NiTiO3 in R3c, (0001) biaxial strain, ε = +2% by DFT-r2SCAN => mean atomic volume 10.2 Å³/atom [experiment: unstrained NiTiO3 (R-3): volume = 10.08 Å³/atom (diffraction)]
NbWSi in P-62m by PET-OMat-S (machine-learned potential) => minimum optical phonon frequency ω_min at the Γ point (imaginary modes negative) 70.68 cm^-1
spinel CoNi2S4 in Fd-3m, +1.2% biaxial strain in the (001) plane by PET-OMAD-S (machine-learned potential) => mean atomic volume 14.3 Å³/atom
ordered Ge0.75Si0.25 in P-4m2 by Tersoff (force field) (remark: without LO-TO splitting) => highest phonon wavenumber at q = 0 (without LO–TO splitting) 434 cm^-1
ordered Sn0.5Si0.5O2 in Cc, +1.2% strain applied along the [010] axis by DFT-PBEsol (remark: doubtful) => directional harmonic mean hole mass ⟨1/m_h*⟩⁻¹ 4.070 m_0
ordered BaZr0.5Hf0.5O3 in P4/mmm by SevenNet-0 (machine-learned potential) => mean atomic volume 15.1 Å³/atom
GdN in Fm-3m, under biaxial strain of +1% in the (110) plane, other dimensions fixed by DFT-PBE => average nearest-neighbor distance ⟨d_NN⟩ 2.505 Å, shortest bond length from Gd to its first coordination sphere 2.505 Å, maximum distance from Gd to its first-shell neighbors 2.517 Å
Ba2TiTaO6 in P4/mmm, (001) biaxial strain, ε = -3% by DFT-PBEsol => strain along the (001) plane normal 2.093 %
Hf3Ni2Si3 in Cmcm, (001) biaxial strain, ε = +2% by DFT-PBE => mean atomic volume 15.8 Å³/atom [experiment: unstrained Hf3Ni2Si3 (Cmcm): volume = 15.35 Å³/atom (diffraction)]
alpha-NaS in P-62m, +2% strain applied along the [11-20] axis by DFT-PBE => directional harmonic mean hole mass ⟨1/m_h*⟩⁻¹ 1.012 m_0
Be2Si in Fm-3m, (001) biaxial strain, ε = +0.5% by PW91 => mean density of states in a window of roughly ±0.2 eV centred on E_F 0.134 states/eV per atom
21R-SiC by DFT-PBE => a-axis lattice constant 3.095 Å, c-axis length 53.15 Å, density 3.171 g/cc, average nearest-neighbor distance ⟨d_NN⟩ 1.895 Å, shortest interatomic distance involving Si 1.894 Å [experiment: a = 3.08, c = 52.89 Å (21R); SiC (6H, P63mc): density = 3.22 g/cm³ (ceramic, commercial pressure-densified, proprietary additives)]
PdNi3Ge4 in Pm, +2% strain applied along the [010] axis by DFT-PBE => maximum distance from Ni to its first-shell neighbors 2.899 Å, strain averaged over the two transverse directions -0.753 %
BeCo2O3 in Imm2, under biaxial strain of -3% in the (001) plane, other dimensions fixed by DFT-PBE => magnetic moment per atom 0.00 μ_B/atom
Cr3AlB6O15 in R3 by PBE+U => highest spin magnetic moment among all atomic sites 2.930 Bohr magnetons
MnCr2O4 in I4_1md, (100) biaxial strain, ε = -1.5% by DFT-PBEsol => c-axis length 8.066 Å, density 5.192 g/cc, average nearest-neighbor distance ⟨d_NN⟩ 1.971 Å, shortest bond length from Cr to its first coordination sphere 1.969 Å, maximum distance from Cr to its first-shell neighbors 1.991 Å, strain along the (100) plane normal 1.576 % [experiment: unstrained MnCr2O4 (cubic, Fd-3m): density = 4.97 g/cm³ (293 K)]
Sr2Ca2Bi2O in Imm2 by HSE06@PBE => calculated E_gap 1.49 eV
Fe2PtNi in I4/mmm by LAK => mean density of states in a window of roughly ±0.2 eV centred on E_F 0.531 states/eV per atom, ⟨v_F⟩ 5.428 10⁵ m/s, spin polarization around the Fermi energy -54.47 %, highest spin magnetic moment among all atomic sites 3.100 Bohr magnetons
TiWO5 in Amm2, (100) biaxial strain, ε = +0.75% by MACE-MPA-0 (machine-learned potential) => strain energy per atom 1.964 meV atom⁻¹, half-trace of the in-plane stress tensor (compression negative) 3.038 GPa
Sr2RuGeO6 in I4/m, in the Sr2RuSnO6 lattice by DFT-r2SCAN => highest spin magnetic moment among all atomic sites 1.146 Bohr magnetons
CdMnTe2 in P3m1, in the CdZnTe2 lattice by PW91 => highest spin magnetic moment among all atomic sites 4.228 Bohr magnetons
HfPtS4 in P2/m by DFT-PBE (remark: doubtful) => directional harmonic mean hole mass ⟨1/m_h*⟩⁻¹ 0.610 m_0
ordered Hf0.75Zr0.25Se1.5Te0.5 in Pm by PBE+D3(BJ) => a-axis lattice constant 6.509 Å, unit cell dimension b 3.756 Å, c-axis length 12.55 Å, density 7.339 g/cc, average nearest-neighbor distance ⟨d_NN⟩ 2.698 Å, interaxial angle β in the conventional cell 90.27 degrees
high quartz (SiO2), (10-10) biaxial strain, ε = +1.2% by non-SCC DFTB (tight binding) => mean atomic volume 13.2 Å³/atom [experiment: unstrained SiO2 (P6222): volume = 13.23 Å³/atom (diffraction)]
CoAgCu2 in C2/m, under biaxial strain of +3% in the (001) plane, other dimensions fixed by DFT-PBE => average nearest-neighbor distance ⟨d_NN⟩ 2.624 Å, shortest bond length from Co to its first coordination sphere 2.637 Å, maximum distance from Co to its first-shell neighbors 2.731 Å
NdCo4P12 in Im-3 by DFT-PBE => mean atomic volume 14.0 Å³/atom
TiVGe4 in F222, (001) biaxial strain, ε = -0.8% by PET-OMAD-S (machine-learned potential) => mean atomic volume 14.7 Å³/atom
ζ-Fe2N-type W2C by DFT-r2SCAN => mean density of states in a window of roughly ±0.4 eV centred on E_F 0.452 states/eV per atom
CuIn4GaS8 in F-43m, (111) biaxial strain, ε = -1% by DFT (LDA) => mean atomic volume 20.2 Å³/atom
ordered Ge0.5Si1.5C3 in R3m, 4 GPa by vdW-DF-cx => mean density of states in a window of roughly ±0.2 eV centred on E_F 0.203 states/eV per atom
RbAgF3 in Pm-3m, ε = +1% along [111], all other strain components zero by SevenNet-0 (machine-learned potential) => minimum optical phonon frequency ω_min at the Γ point (imaginary modes negative) 62.17 cm^-1
ordered Ba0.5Ca0.5Cd2Sb2 in P2/m by PET-OMat-S (machine-learned potential) (remark: without LO-TO splitting) => highest phonon wavenumber at q = 0 (without LO–TO splitting) 142 cm^-1